MoRh2Cu in Pmmm | PBEsol (remark: without LO-TO splitting) | top optical phonon 236 cm-1
Sr2MnO2Cl2 in I4/mmm, +1.6% uniaxial strain along [001] | PBEsol (remark: without LO-TO splitting) | top optical phonon 514 cm-1
ordered In0.2Ga0.4Al0.4Sb in I-4m2 | r2SCAN (remark: without LO-TO splitting) | top optical phonon 335 cm-1
Cd2OS in P3m1, at 1 GPa | PBEsol (remark: without LO-TO splitting) | top optical phonon 418 cm-1
LuCo2BGe in I4mm | MACE-MPA-0 (machine-learned potential) (remark: without LO-TO splitting) | top optical phonon 424 cm-1
ordered In0.8Ga0.2Sb in R3m | r2SCAN (remark: without LO-TO splitting) | top optical phonon 205 cm-1
MoNiAl2 in Fm-3m, +3% equibiaxial strain in (001), other strain components zero | HSE06 (remark: without LO-TO splitting) | top optical phonon 301 cm-1
Ag5Sn in C2, -3% equibiaxial strain in (100), other strain components zero | r2SCAN (remark: without LO-TO splitting) | top optical phonon 184 cm-1
Cd3HgSeTe3 in R3m | Stillinger-Weber (force field) (remark: without LO-TO splitting) | top optical phonon 234 cm-1
LiBa2AgSb2 in P-6m2 | PBEsol (remark: without LO-TO splitting) | top optical phonon 342 cm-1
CuC2N2S2 in P-1 | rVV10 (remark: not the ground state; without LO-TO splitting) | top optical phonon 2091 cm-1
Ta4FeCo in I422 | HSE06 (remark: without LO-TO splitting) | top optical phonon 276 cm-1
Cs2SiCl6 in Fm-3m | PBEsol (remark: without LO-TO splitting) | top optical phonon 411 cm-1
ordered TiSi0.5Ge0.5O4 in I-4m2, fixed Sn2SiGeO8 cell | r2SCAN+D3(BJ)-ATM (remark: without LO-TO splitting) | top optical phonon 879 cm-1
LiAsF6 (lithium hexafluoroarsenate) in Fm-3m | r2SCAN+D3(BJ)-ATM (remark: without LO-TO splitting) | top optical phonon 709 cm-1; vs experiment: LiAsF6 (R-3): highest zone-centre phonon 712 cm⁻¹ (powder, infrared absorption)
BaSrCuO2Se in I4/mmm, (001) in-plane biaxial strain of +1.5% | PET-MAD-S 1.6 (machine-learned potential) (remark: without LO-TO splitting) | top optical phonon 417 cm-1
FeCu2Ga4 in I4/mmm, (100) in-plane biaxial strain of -1% | r2SCAN (remark: without LO-TO splitting) | top optical phonon 305 cm-1
MgLaScCd in F-43m, +2% uniaxial strain along [100] | r2SCAN (remark: without LO-TO splitting) | top optical phonon 215 cm-1
Ti3WPd2 in Cmmm, at 1.5 GPa | PBEsol (remark: without LO-TO splitting) | top optical phonon 265 cm-1
ordered In0.4Al0.6As0.6P0.4 in R3m, (0001) in-plane biaxial strain of +1% | PBEsol (remark: without LO-TO splitting) | top optical phonon 437 cm-1
YZr2N3 in I4/mmm, (001) in-plane biaxial strain of +0.5% | SevenNet-0 (machine-learned potential) (remark: without LO-TO splitting) | top optical phonon 469 cm-1
SrHfPt in P4/nmm | HSE06 (remark: without LO-TO splitting) | top optical phonon 161 cm-1
Sr2CdBiSb in Cmc21 | PBEsol (remark: without LO-TO splitting) | top optical phonon 154 cm-1
AlHf4N4 in I4/m | PBEsol (remark: without LO-TO splitting) | top optical phonon 564 cm-1
Pb5SiC2 in R3m | PET-OMat-S (machine-learned potential) (remark: without LO-TO splitting) | top optical phonon 466 cm-1
Mg4LaAg in P4/mmm | MACE-MPA-0 (machine-learned potential) (remark: without LO-TO splitting) | top optical phonon 221 cm-1
MgHfPd2 in Fm-3m, (111) in-plane biaxial strain of +3% | AM05 (remark: without LO-TO splitting) | top optical phonon 286 cm-1
Mo2InSn3 in Fmm2 | HSE06 (remark: without LO-TO splitting) | top optical phonon 231 cm-1
LaMoN3 in Pmc21 | PBEsol (remark: without LO-TO splitting) | top optical phonon 913 cm-1
BN (boron nitride) in F-43m, uniaxially strained by +1.2% along [001] | HISS (remark: without LO-TO splitting) | top optical phonon 1105 cm-1; vs experiment: unstrained BN (zinc blende (cubic), F-43m): highest zone-centre phonon 1056 cm⁻¹ (Raman scattering)
Zr3RhNi2 in P4/mmm | HSE06 (remark: doubtful: this method may have relaxed the cell to another structure than the given one; without LO-TO splitting) | top optical phonon 200 cm-1
matlockite-type bismuth oxyiodide | rev-vdW-DF2 (remark: without LO-TO splitting) | top optical phonon 426 cm-1